{"formula": "Cs2MnCl4", "sg": "I4/mmm, no. 139", "xc": "r2SCAN+U+rVV10", "maximum local magnetic moment [Bohr magnetons]": 4.47, "volume magnetization μ_0M [T]": 0.00, "ferromagnetic stabilization energy relative to the lowest competing magnetic order [meV per magnetic atom]": -27, "lab value": "ordered moment 4.9 μB (α (low-temperature, K2NiF4 type), for Mn, 4.2 K, neutron diffraction)"}
{"formula": "MgO3(O2)", "sg": "Pmm2", "xc": "DFT (r2SCAN)", "maximum local magnetic moment [Bohr magnetons]": 0.30, "volume magnetization μ_0M [T]": 0.00, "magnitude of the spin polarization at the Fermi level [%]": 100}
{"formula": "Na5CoO4F2", "sg": "P-1, no. 2", "xc": "hybrid DFT (HSE06)", "maximum local magnetic moment [Bohr magnetons]": 3.00, "volume magnetization μ_0M [T]": 0.00, "ferromagnetic stabilization energy relative to the lowest competing magnetic order [meV per magnetic atom]": -25}
{"formula": "CuFeO2", "sg": "Pna21", "xc": "DFT (r2SCAN)", "maximum local magnetic moment [Bohr magnetons]": 3.47, "volume magnetization μ_0M [T]": 0.00, "ferromagnetic stabilization energy relative to the lowest competing magnetic order [meV per magnetic atom]": -282.3, "lab value": "CuFeO2 (delafossite, rhombohedral, R-3m): saturation moment per atom 1.25 μB (powder, in a saturating field, 8 K, pulsed-field magnetization); CuFeO2 (R-3m): ordered moment 4.4 μB (for Fe, by neutron diffraction)"}
{"formula": "Li2TiVO5", "sg": "P4/nmm, no. 129", "xc": "r2SCAN+U", "remark": "the magnetic order is undecided", "maximum local magnetic moment [Bohr magnetons]": 0.70, "volume magnetization μ_0M [T]": 0.00, "ferromagnetic stabilization energy relative to the lowest competing magnetic order [meV per magnetic atom]": 0.0}
{"formula": "Ruddlesden-Popper K3Co2F7", "xc": "r2SCAN+U", "maximum local magnetic moment [Bohr magnetons]": 2.62, "volume magnetization μ_0M [T]": 0.00, "ferromagnetic stabilization energy relative to the lowest competing magnetic order [meV per magnetic atom]": -42}
{"formula": "SrFeO2F", "sg": "Imma, no. 74", "xc": "DFT (r2SCAN)", "maximum local magnetic moment [Bohr magnetons]": 3.77, "volume magnetization μ_0M [T]": 0.00, "ferromagnetic stabilization energy relative to the lowest competing magnetic order [meV per magnetic atom]": -217}
{"formula": "TiSI", "sg": "Pmmn, no. 59", "xc": "r2SCAN+rVV10", "maximum local magnetic moment [Bohr magnetons]": 0.50, "volume magnetization μ_0M [T]": 0.00, "magnitude of the spin polarization at the Fermi level [%]": 0.0, "ferromagnetic stabilization energy relative to the lowest competing magnetic order [meV per magnetic atom]": -8}